First-principles data

crystal & space group & case & functional & calculated energy band gap [eV] & measured \\
\hline
Cu$_{2}$CoBr$_{4}$ (copper cobalt bromide) & I-42m & - & HISS & 3.63 & - \\
Pd$_{3}$Ge$_{4}$ (palladium germanide) & R-3m & (11-20) face, 3.9 Å film & r2SCAN & 0.00 & - \\
AgCd2GaSe4 & I-42m & (100) surface, 12.0 Å film & HSE06 & 1.71 & bulk AgCd2GaSe4 (phase not stated): band gap 1.74 eV (77 K, approximate value) \\
Mg$_{5}$Zn$_{4}$Al$_{4}$ intermetallic & I4/m & - & LDA & 0.00 & - \\
NaLaSn2O6 & P4/mmm & - & HSE06@PBE & 3.34 & - \\
ZnPS$_{3}$ & P-1 & - & HSE06+D3 & 3.99 & ZnPS3 (C2/m): band gap 3.5 eV \\
MgPbSnSe$_{3}$ (magnesium lead tin selenide) & P3m1 & (11-20) face, 6.2 Å film & HISS & 1.02 & - \\
PdNi$_{2}$P (palladium nickel phosphide) & - & (010) surface slab, about 8 Å thick (on the ordered crystal's own axes), with Pt for the outermost Pd & HSE06 & 0.00 & - \\
ScAsS & P4/nmm & (100) surface, 10.9 Å film & r2SCAN & 0.72 & - \\
Hf$_{5}$Fe$_{4}$Pd intermetallic & P4/mmm & - & SG4 & 0.00 & - \\
CaAu$_{4}$P$_{2}$ (calcium gold phosphide) & P4$_{2}$/mnm & - & HSE06 & 0.00 & - \\
Co7Ni2 & P-31m & (0001) surface, 12.0 Å film & r2SCAN & 0.00 & - \\
La$_{2}$Hf$_{2}$O$_{5}$Se$_{2}$ & I4/mmm & - & PBEsol & 1.71 & - \\
Nb$_{5}$Pd$_{4}$Au intermetallic & P4/mmm & - & PBEsol & 0.00 & - \\
Y5AuCu4 & P4/mmm & (110) surface, 9.8 Å film & HSE06 & 0.00 & - \\
Zr$_{4}$GeC$_{2}$S & P-6m2 & - & WC & 0.00 & - \\
IrPdSi2 & Pmc21 & (010) surface, 12.1 Å film & HSE06 & 0.00 & - \\
Cs$_{4}$AlGa$_{3}$H$_{8}$ (cesium aluminum gallium hydride) & Cm & - & rMGGAC & 1.48 & - \\
RbBS$_{2}$ & - & (11-20) surface slab, about 8 Å thick, with K for the outermost Rb & HSE06 & 3.87 & - \\
Mg$_{2}$Rh$_{3}$In intermetallic & Cmmm & (100) face, 11.0 Å film & HSEsol & 0.00 & - \\
HfB (hafnium boride) & Cmcm & (001) face, 8.0 Å film & HISS & 0.00 & bulk HfB (phase not stated): band gap 0 eV (a metal, no gap) \\
SrMg4Ga2 & Cmmm & (100) surface, 9.0 Å film & HSE06 & 0.00 & - \\
MoRu$_{2}$ intermetallic & P6$_{3}$/mmc & (0001) face, 6.5 Å film & HSE06 & 0.00 & - \\
MgSeO$_{3}$ & Pnma & (100) face, 11.8 Å film & PBEsol & 3.26 & - \\